First-principles data

ordered Cd<sub>0.5</sub>Zn<sub>0.5</sub>Te (#156), Bi-for-Cd substitution, substituted fraction x = 1/9; HSEsol; largest single-site spin moment (m<sub>max</sub>) 0.041 μB
GdVO4 (I41/amd); hybrid DFT (HSE06); largest single-site spin moment (m<sub>max</sub>) 6.898 μB
B1 O4 Sb1 (#141), Mo-for-Sb substitution, 12.5% Mo doping; DFT (r2SCAN) (remark: doubtful); largest single-site spin moment (m<sub>max</sub>) 0.594 μB
Fe1 O4 Sb1 (#65); DFT-PBEsol; largest single-site spin moment (m<sub>max</sub>) 3.691 μB
Br2 Mn1, ultrathin sheet; DFT-PBE; largest single-site spin moment (m<sub>max</sub>) 4.437 μB
Fe1 O4 Ta1 (#63); SCAN; largest single-site spin moment (m<sub>max</sub>) 4.166 μB; vs experimental value: Fe1 O4 Ta1 (P42/mnm): ordered moment 2.96 μB (for Fe, 77 K)
Ga1 S1, As-for-S substitution in a sheet, substituted fraction x = 1/18; DFT-PBEsol; largest single-site spin moment (m<sub>max</sub>) 0.168 μB
willemite-II Si<sub>3</sub>N<sub>4</sub> (#220), Ga-for-Si substitution, substituted fraction x = 1/12; DFT (LDA); largest single-site spin moment (m<sub>max</sub>) 0.068 μB
Ni1 Si1 V1 (#216), (110)-oriented surface, t<sub>film</sub> = 7.7 Å; DFT-PBEsol; largest single-site spin moment (m<sub>max</sub>) 0.000 μB
Ni1 P1 S3 (#12); PBE+D3(BJ); largest single-site spin moment (m<sub>max</sub>) 1.078 μB; vs experimental value: ordered moment 1.05 μB (monoclinic layered honeycomb, for Ni, quoted from earlier experiment)
Ag1 Cr1 S2 (#160), -2% biaxial strain in the (0001) plane; PBE+U; largest single-site spin moment (m<sub>max</sub>) 3.177 μB; vs experimental value: unstrained Ag1 Cr1 S2 (R3m): ordered moment 2.66 μB (for Cr, 1.5 K, neutron powder diffraction)
Mn1 S2 Zn1 (#123); hybrid DFT (HSE06); largest single-site spin moment (m<sub>max</sub>) 4.320 μB
NaCl-type GdSb, (001)-oriented surface, t<sub>film</sub> = 15.3 Å; DFT-PBEsol; largest single-site spin moment (m<sub>max</sub>) 6.963 μB
In3 Li1 P4 Sr1 (#215), Cd-for-In substitution, 16.7% Cd doping; DFT-PBEsol; largest single-site spin moment (m<sub>max</sub>) 0.083 μB
Mn3Sn (P63/mmc); DFT-PBEsol; largest single-site spin moment (m<sub>max</sub>) 1.658 μB; vs experimental value: ordered moment 3 μB (for Mn, by neutron diffraction)
Ce1 H4 La1 (#166); DFT-PBEsol; largest single-site spin moment (m<sub>max</sub>) 0.726 μB